Calculated properties

Q: What does r2SCAN meta-GGA give for S<sub>N</sub> (next to 4 Al) in Ga<sub>4</sub>Al<sub>3</sub>N<sub>3</sub>P<sub>4</sub> (Cm) (1/9 substitution)?
A: The lattice constant a is 6.221 Å, the lattice constant b is 3.591 Å, the lattice constant c is 20.64 Å, the mean distance from the doped site to its 4 nearest neighbours is 2.453 Å and the change in volume per atom is 2.937 %.

Task: estimate the r2SCAN meta-GGA result for TaVMoC<sub>2</sub> (R3m).
Answer: lattice constant a 3.042 Å, lattice constant c 21.41 Å, density 10.21 g/cm³, mean distance to the nearest neighbour 2.113 Å and shortest distance between two atoms 2.090 Å

Task: estimate the HSE06 hybrid DFT result for LuTeH (P-6m2).
Answer: lattice constant a 3.919 Å, lattice constant c 4.144 Å, density 9.146 g/cm³, mean distance to the nearest neighbour 2.531 Å and shortest distance between two atoms 2.263 Å

Q: What does r2SCAN meta-GGA give for CuSbF<sub>6</sub> (P-31c) (remark: doubtful: two programs disagree under PBEsol)?
A: The lattice constant a is 5.157 Å.

Q: What does r2SCAN meta-GGA give for F substituting for O in Fr4OCl2 (I4/mmm) (1 in 5)?
A: The lattice constant a is 5.886 Å, the lattice constant c is 17.79 Å, the mean distance from the doped site to its 6 nearest neighbours is 3.014 Å and the change in volume per atom is 0.094 %.

Q: What does r2SCAN meta-GGA give for melanothallite (Cu<sub>2</sub>OCl<sub>2</sub>) (remark: doubtful)?
A: The lattice constant a is 7.564 Å and the lattice constant b is 9.606 Å.
In the lab, it shows a = 7.448, b = 9.599, c = 9.689 Å (293 K, diffraction, on the paper's own axes).

Task: estimate the r2SCAN meta-GGA result for Ni<sub>Au</sub> in TiAu<sub>4</sub> (C2/m) (1/24 substitution).
Answer: lattice constant a 9.222 Å, lattice constant b 3.951 Å, lattice constant c 6.496 Å, mean distance from the doped site to its 12 nearest neighbours 2.816 Å and change in volume per atom -1.349 %

Task: estimate the r2SCAN meta-GGA result for V substituting for Cu (site 1 of 2) in kesterite Cu2ZnSnSe4 (I-4) (1 in 8).
Answer: lattice constant a 5.752 Å, lattice constant c 11.40 Å, mean distance from the doped site to its 4 nearest neighbours 2.486 Å and change in volume per atom 1.997 %